compound	symmetry	expt.	theory	remark	result
hP12-B2W	-	a = 2.981 Å (powder, 300 K, X-ray diffraction)	DFT-PBEsol	-	lattice constant a 3.000 Å; c lattice constant 13.947 Å
Ce6S17Si4	P-1	-	PBE+D3	-	lattice constant a 8.861 Å; cell length b 9.904 Å; c lattice constant 14.173 Å; angle between the b and c axes 82.05 degrees; unit cell parameter beta 87.05 degrees; interaxial angle gamma 89.63 degrees
Ag2KPS4	I-42m	a = 6.647, c = 8.169 Å (diffraction)	HSEsol	-	lattice constant a 6.531 Å; c lattice constant 8.279 Å
Ni2Si	Pnma	a = 5.001, b = 3.727, c = 7.054 Å (powder, Guinier X-ray diffraction, on the paper's own axes)	revPBE+D3	-	lattice constant a 4.866 Å; cell length b 3.686 Å; c lattice constant 6.973 Å
CaN2Zn2	P-3m1	a = 3.464, c = 6.01 Å (powder X-ray diffraction)	r2SCAN+D3	-	lattice constant a 3.424 Å; c lattice constant 5.943 Å
rutile NiF2	P42/mnm	a = 4.65, c = 3.083 Å (rutile)	optB88-vdW	-	lattice constant a 4.675 Å; c lattice constant 3.092 Å
skutterudite As3Co	Im-3	a = 8.206 Å (skutterudite, 298 K)	DFT-PBEsol	-	lattice constant a 8.150 Å
strontium hexaferrite (Fe12O19Sr)	-	a = 5.86, c = 23 Å (magnetoplumbite)	B3LYP	-	lattice constant a 5.921 Å; c lattice constant 23.267 Å
YLF (F4LiY)	-	a = 5.17, c = 10.74 Å (single crystal)	DFT-r2SCAN	-	lattice constant a 5.158 Å; c lattice constant 10.728 Å
3R-Cl2Zr	-	a = 3.382, c = 19.378 Å (3-layer polytype, single crystal, single-crystal X-ray diffraction)	DFT-PBEsol	-	lattice constant a 3.362 Å; c lattice constant 20.650 Å
PtSe2	P-3m1	a = 3.728, c = 5.031 Å (diffraction)	SCAN	-	lattice constant a 3.697 Å; c lattice constant 5.797 Å
antifluorite Li2S	Fm-3m	a = 5.708 Å (antifluorite)	DFT-HSE06	-	lattice constant a 5.675 Å
Pb3BiV3O12	Cc	-	DFT-r2SCAN	-	lattice constant a 10.793 Å; cell length b 15.259 Å; c lattice constant 9.339 Å; unit cell parameter beta 125.29 degrees
monoclinic Al2Mo3O12	-	-	r2SCAN+D3	D3 may have made this false	lattice constant a 15.326 Å; cell length b 8.956 Å; c lattice constant 15.276 Å; unit cell parameter beta 109.38 degrees
Cr2N	P-31m	a = 4.76, c = 4.438 Å (hexagonal)	LAK	-	lattice constant a 4.952 Å; c lattice constant 4.604 Å
LiSrBO3	P21/c	a = 6.476, b = 6.684 Å (diffraction, on the paper's own axes)	DFT-HSE06	-	lattice constant a 6.600 Å; c lattice constant 7.798 Å; unit cell parameter beta 123.79 degrees
double perovskite Ba2NiO6W	-	a = 8.06 Å (powder, diffraction)	r2SCAN+rVV10	-	lattice constant a 8.039 Å
hexagonal close-packed Tb	-	a = 3.6, c = 5.67 Å (hcp (A3))	DFT-HSE06	-	lattice constant a 3.652 Å; c lattice constant 5.833 Å
olivine Mg2O4Si	-	a = 10.198, b = 5.979, c = 4.749 Å (diffraction, on the paper's own axes)	optB88-vdW	-	lattice constant a 10.239 Å; cell length b 6.007 Å; c lattice constant 4.785 Å
B3Ca5FO9	Cm	a = 8.129, b = 16.051, c = 3.539 Å (diffraction structure determination, on the paper's own axes)	vdW-DF3-opt2	-	lattice constant a 8.114 Å; cell length b 16.041 Å; c lattice constant 3.518 Å; unit cell parameter beta 100.62 degrees
rock-salt CdO	-	a = 4.689 Å (cubic, 300 K)	HSE06+D3	-	lattice constant a 4.660 Å
Zn4Si2O7(OH)2·H2O	Imm2	a = 8.37, b = 10.722, c = 5.118 Å (orthorhombic hemimorphite, single crystal, single-crystal X-ray diffraction, on the paper's own axes)	DFT-HSE06	-	lattice constant a 8.468 Å; cell length b 10.744 Å; c lattice constant 5.125 Å
CeIr2	Fd-3m	a = 7.571 Å (C15 Cu2Mg type)	DFT-r2SCAN	-	lattice constant a 7.584 Å
KTaO3	Pm-3m	a = 3.98 Å (cubic)	LAK	-	lattice constant a 4.006 Å
La2O2(SO4)	C2/c	a = 14.362, b = 4.288, c = 8.391 Å (single crystal, single-crystal diffraction, on the paper's own axes)	revTPSS	-	lattice constant a 14.400 Å; cell length b 4.286 Å; c lattice constant 8.393 Å; unit cell parameter beta 107.07 degrees
Al3LiN4Sr	P-1	-	DFT (LDA)	-	lattice constant a 5.773 Å; cell length b 7.386 Å; c lattice constant 9.812 Å; angle between the b and c axes 83.56 degrees; unit cell parameter beta 76.82 degrees; interaxial angle gamma 79.57 degrees
CsSmGeSe4	P212121	a = 6.707, b = 7.067, c = 18.334 Å (298 K, diffraction, on the paper's own axes)	optB88-vdW	-	lattice constant a 6.760 Å; cell length b 7.126 Å; c lattice constant 18.335 Å
stannite Cu2CdSnSe4	I-42m	a = 5.832 Å (tetragonal)	AM05	-	lattice constant a 5.819 Å; c lattice constant 11.446 Å
γ-InSe	-	a = 4 Å (rhombohedral, X-ray diffraction)	PBE0	-	lattice constant a 4.037 Å; c lattice constant 27.464 Å
1T-CrTe2	P-3m1	a = 3.782, c = 6.02 Å (single crystal, 120 K, single-crystal X-ray diffraction)	vdW-DF-cx	-	lattice constant a 3.770 Å; c lattice constant 6.016 Å
Bi2Fe4O9	Pbam	a = 7.905, b = 8.428, c = 6.005 Å (diffraction, on the paper's own axes)	B3LYP	-	lattice constant a 8.149 Å; cell length b 8.566 Å; c lattice constant 6.081 Å
chalcopyrite InLiTe2	I-42d	a = 6.419, c = 12.486 Å (tetragonal)	MS2	-	lattice constant a 6.473 Å; c lattice constant 12.655 Å